Simulation summary

crystal; symmetry; case; functional; result; expt.
La2YNi2B2N3(100) surface; I4/mmm, tetragonal; film 3.6 angstroms in thickness; HSE06 hybrid DFT; calculated E_g 0.0 eV; -
MgTi3O6; R-3, rhombohedral; -; SevenNet-l3i5 (machine-learned potential); incompressibility 125 GPa; -
ZrNbW2N4(11-20) surface; P-6m2, hexagonal; film 4.4 angstroms in thickness; r2SCAN meta-GGA; electronic density of states near the Fermi level (within about 0.2 eV) 0.443 states/eV per atom; -
AsP; P2/m; -; PBEsol+D3(BJ); calculated E_g 0.0 eV; P0.5As0.5 (alloy, Cmce): band gap 0.26 eV (absorption edge from polarised infrared reflection)